Comparing methods with experiment: transverse speed of sound

α-Mg3Bi2: calculated: PET-OMat-S+D3(BJ) (machine-learned potential) 1.577 km/s; r2SCAN+rVV10 1.76 km/s; GGA-PBE 1.547 km/s; r²SCAN 1.703 km/s; LDA 1.634 km/s; PET-OMAD-S (machine-learned potential) 1.657 km/s; SevenNet-0 (machine-learned potential) 1.311 km/s; GGA-PBEsol 1.619 km/s | measured: 1.52 km/s; 1.522 km/s (polycrystal, resonant ultrasound spectroscopy)
rock-salt LiH: calculated: GGA-PBE 7.221 km/s; PET-OMAD-S (machine-learned potential) 6.667 km/s; MS2 7.48 km/s; GGA-PBEsol 7.323 km/s; vdW-DF-cx 7.24 km/s; r²SCAN 7.35 km/s; LDA 7.454 km/s; optB88-vdW 7.2 km/s | measured: 6.83 km/s (polycrystal, 298 K, 7Li isotope, Voigt average of single-crystal constants, ultrasound); 6.7 km/s (polycrystal, 298 K, 7Li isotope, shock waves)
bcc Ta: calculated: r2SCAN+D4 2.01 km/s; PET-OMat-S (machine-learned potential) 1.446 km/s; vdW-DF-cx 1.98 km/s; GGA-PBE 1.999 km/s; LAK 1.995 km/s; HSE 1.984 km/s; LDA 1.993 km/s; r²SCAN 2.005 km/s | measured: 2.031 km/s (298 K, quasi-isotropic); 2.07 km/s (ultrasonic)
Nb (Im-3m): calculated: PET-OMAD-S (machine-learned potential) 1.589 km/s; GGA-PBEsol 1.839 km/s; PET-MAD-S 1.6 (machine-learned potential) 0.964 km/s; GGA-PBE 1.796 km/s; rVV10 2.05 km/s; r²SCAN 1.63 km/s; LDA 1.6 km/s; SCAN 1.31 km/s | measured: 2092 m/s, or 2.092 km/s (293 K); 2.149 km/s (cubic, 0 K); 2100 m/s, or 2.1 km/s (bcc); 2090 m/s, or 2.09 km/s